Computed values

| Formula | Symmetry | System | Functional | Remark | Volume [Å³/atom] | measured |
|---|---|---|---|---|---|---|
| CrVSe2 | C2/m | - | PET-OMat-S (machine-learned potential) | doubtful | 18 | - |
| NiFe4 | Fmmm | -0.5% (001) biaxial strain | LDA | - | 10 | - |
| PdRuSi4 | R-3m | - | PET-OMat-S (machine-learned potential) | - | 16 | - |
| Ni2PtCoSi4 | Pm | uniaxial [100] strain of +0.8% | SevenNet-0 (machine-learned potential) | - | 13 | - |
| CaAu2Cd | Fm-3m | - | PET-OMat-S (machine-learned potential) | - | 22 | - |
| PdTiGe | P4/nmm | - | GGA-PBEsol | - | 16 | PdTiGe (P-62m): volume = 15.52 Å³/atom (293 K, diffraction) |
| Ga7P4As3 | R3 | - | PET-MAD-S 1.6 (machine-learned potential) | - | 21 | - |
| Al2Ga2InN5 | R3m | - | PET-OMat-S (machine-learned potential) | - | 12 | - |
| MoWO6 | Pm | uniaxial [010] strain of +1.2% | rVV10 | - | 13 | - |
| Zn6S2Se3Te | Cm | uniaxial [010] strain of -3.6% | GGA-PBEsol | - | 22 | - |
| Al4Cu2Ni3Pt | P3m1 | +1% (10-10) biaxial strain | GGA-PBEsol | - | 14 | - |
| Al3NiPt | P3m1 | - | GGA-PBEsol | - | 15 | - |
| InAg3Au | R3m | +0.75% (0001) biaxial strain | GGA-PBEsol | - | 18 | - |
| ScAgF4 | R-3m | - | r²SCAN | - | 13 | - |
| Ta3ZrSi4 | Pmm2 | - | PET-OMAD-S (machine-learned potential) | - | 16 | - |
| C54 Al2Ru | - | uniaxial [100] strain of +1% | PET-MAD-S 1.6 (machine-learned potential) | - | 14 | - |